| crystal | symmetry | measured | functional | remark | result |
|---|---|---|---|---|---|
| HfSiTe | P4/nmm | volume 21.84 Å³/atom (diffraction) | r2SCAN+rVV10 | - | volume 22.1 A^3/atom |
| Cs2RuO3 | P-62c | - | r2SCAN meta-GGA | - | crystal density 4.17 g/cm³; energy above the convex hull of competing phases -35 meV atom⁻¹; E_coh per atom 4.12 eV/atom |
| ReMn₂CoO₆ | R3, rhombohedral | - | r2SCAN+U | - | magnetic moment per atom 0.00 Bohr magnetons per atom |
| AgRb₂F₆ | I4/mmm, tetragonal | - | r2SCAN meta-GGA | - | crystal density 4.12 g/cm³; E_coh per atom 3.08 eV/atom |
| Bi₂K₃O₂F₅ | P4/nmm, tetragonal | - | DD-r2SCANH with spin-orbit coupling | - | computed energy band gap 5.97 eV |
| Rh₂NiMgB | P2/m, monoclinic | - | r2SCAN meta-GGA | the magnetic order is undecided | max. atomic moment 1.07 Bohr magnetons; magnetization 0.00 T; absolute value of the spin polarization at EF 0.0 %; energy change from FM to the most stable non-FM ordering -2 meV per magnetic atom |
| WLi₄O₅ | I4, tetragonal | - | r2SCANh | - | magnetic moment per atom 0.00 Bohr magnetons per atom |
| Ti₂FeCoO₆ | R3, rhombohedral | - | DFT (PBE) | - | computed min. direct gap 0.37 eV |